DFT results

PbSiGe2 in R3m, no. 160, (11-20)-oriented surface, 8.5 Å thin film
functional: LDA
remark: doubtful
near-Fermi-level density of states (DOS, window half-width ≈ 0.2 eV): 0.237 states/eV per atom

SrPbHfTiO6 in Pmm2, no. 25
functional: HSE06
remark: doubtful: it includes the strain energy of another functional's geometry
ΔH_mix relative to Pb2HfTiO6 (P4mm) and Sr2HfTiO6 (P4mm): 2.852 meV per atom

NbSSe in P-3m1, no. 164, As_Se, 1 in every 8 substituted
functional: PBE
remark: doubtful: it includes the strain energy of another functional's geometry
substitution energy: 1.70 eV

Cd4Se3S in Pm-3m, no. 221
functional: PBE
formation energy per atom: -0.47 eV atom⁻¹

Sc6AlInN8 in Pm, no. 6
functional: PET-OMat-S+D3(BJ) (machine-learned potential)
shear modulus (VRH average): 139.9 GPa
aggregate Young's modulus Y (VRH): 342.1 GPa
highest zone-center phonon frequency of the computed cell: 683.8 cm⁻¹
ΔH_mix relative to Sc3InN4 (P21/m) and Sc3AlN4 (P21/m): 15.82 meV per atom
VRH Poisson's ratio: 0.223
polycrystalline longitudinal elastic wave velocity vl: 8.933 km s⁻¹

Y4Ta2Nb2O15N in P1, no. 1
functional: PBEsol
a-axis lattice constant: 6.624 Å
unit cell dimension b: 6.699 Å
c lattice constant: 7.020 Å

WZ gallium arsenide, Al_Ga, 1 in every 24 substituted
functional: PET-MAD-S 1.6 (machine-learned potential)
substitution energy: -0.33 eV

BiSbSeTe2 in R3m, no. 160, 2D slab, thickness 1 layer
functional: LDA (VWN)
theoretical Eg: 0.90 eV

zinc-blende ScN in F-43m, Mg substituting for Sc, 6.25% Mg
functional: PBEsol
a-axis lattice constant: 4.835 Å
average distance from the impurity site to the 4 nearest atoms: 2.135 Å
relative change in volume per atom: -0.273 %

TiVO4 in Pc, (010) surface, 13.7 Å film
functional: r2SCAN
near-Fermi-level density of states (DOS, window half-width ≈ 0.2 eV): 0.161 states/eV per atom
spin polarization near EF: 99.99 %
highest spin moment of any atom: 1.109 μB

BiSb3Se4Te2 in Pm, no. 6, 2D slab, 2 ML
functional: PBE+D3(BJ)
⟨dNN⟩: 2.848 Å
separation of the outermost nuclei along the surface normal: 16.84 Å
average layer spacing d_avg: 9.628 Å

yttrium oxyiodide in P4/nmm, no. 129, 2D slab, 2 ML
functional: vdW-DF-C09
ionisation energy: 6.30 eV

TiHfCN in P4/mmm, no. 123, neutral H_i, calculated in a cell of 32 atoms
functional: PBEsol
largest displacement of a host atom: 0.181 Å

Cd2SeS in Pmn2_1, no. 31, (100)-oriented surface, 6.4 Å thin film
functional: HSE06@PBE
theoretical Eg: 2.43 eV

PtS2 in P-3m1, sheet, 1 layer
functional: PBE+D3(BJ)
⟨dNN⟩: 2.392 Å
separation of the outermost nuclei along the surface normal: 2.484 Å
a-axis lattice constant: 3.541 Å

cubic CaRuO3 in Pm-3m
functional: PW91
volume: 12.0 Å^3/atom
observed: CaRuO3 (Pnma): volume = 11.29 Å³/atom (diffraction)

In3GaPAs3 in Pm, no. 6, neutral Ga_As (site 3 of 3), calculated in a cell of 32 atoms
functional: PBE
theoretical energy of the lowest unoccupied state relative to the highest occupied state: 0.000 eV

CoPd2Ni3 in Amm2
functional: WC
near-Fermi-level density of states (DOS, window half-width ≈ 0.2 eV): 1.380 states/eV per atom
spin polarization near EF: -76.45 %
highest spin moment of any atom: 1.950 μB

molybdenum disulfide, neutral V_Mo in a sheet, calculated in a cell of 36 atoms
functional: HSE06@PBE
ionisation energy: 6.16 eV

Li2SnN2 in P-3m1, no. 164, (11-20)-oriented surface, 4.9 Å thin film
functional: PBEsol
theoretical smallest valence-to-conduction band gap at the same k-point: 0.527 eV

Ti8C5 in R-3m, no. 166, neutral V_Ti (3-fold site), Ti-rich limit, 26-atom supercell
functional: TPSS
remark: doubtful: it includes the strain energy of another functional's geometry
defect formation enthalpy ΔHf: 4.82 eV

In2NAs in Pmn21
functional: r2SCAN
formation energy per atom: -0.07 eV atom⁻¹

AgAlSSe in Cc, (010) surface, 8.3 Å film
functional: PBE
theoretical smallest valence-to-conduction band gap at the same k-point: 1.884 eV

orthorhombic germanium monosulfide
functional: LDA
remark: doubtful
mh* (harmonic average over directions): 0.474 m₀
observed: hole mass = 1.59 m_e (orthorhombic layered, along b, 77 K, ARPES)

NaLiAg6I8 in F-43m, no. 216
functional: PBE+D3
mh* (harmonic average over directions): 0.551 m₀

LiZn, (001) film, about 7 Å thick, with Mg for the outermost Li
functional: r2SCAN
theoretical Eg: 0.00 eV

α-Si3N4 in P31c, Ge substituting for N (site 2 of 4), 1 in 16
functional: PBEsol
a-axis lattice constant: 8.075 Å
c lattice constant: 5.538 Å
average distance from the impurity site to the 3 nearest atoms: 2.168 Å
relative change in volume per atom: 6.016 %

mercury telluride, (110)-cut slab, around 7 angstroms thick, outermost tellurium swapped out for selenium
functional: PBEsol
electron affinity: 4.95 eV

Co2Cu in P-3m1, no. 164
functional: PBEsol
a-axis lattice constant: 2.465 Å
c lattice constant: 6.108 Å
ρ: 9.376 g/cc
⟨dNN⟩: 2.412 Å
min. internuclear distance: 2.386 Å

TiMoC2 in R-3m, no. 166, (11-20)-oriented surface, 4.5 Å thin film
functional: PBEsol
surface energy σ: 3.33 J m-2

Hf3TiCN3 in P4mm, (110) surface, 4.5 Å film
functional: PBE
⟨dNN⟩: 2.155 Å
slab thickness between the outermost nuclei: 2.367 Å
min. internuclear distance: 2.129 Å

SiC in P-6m2, neutral O interstitial, 36-atom cell, Si-rich
functional: rev-vdW-DF2
defect formation enthalpy ΔHf: -3.04 eV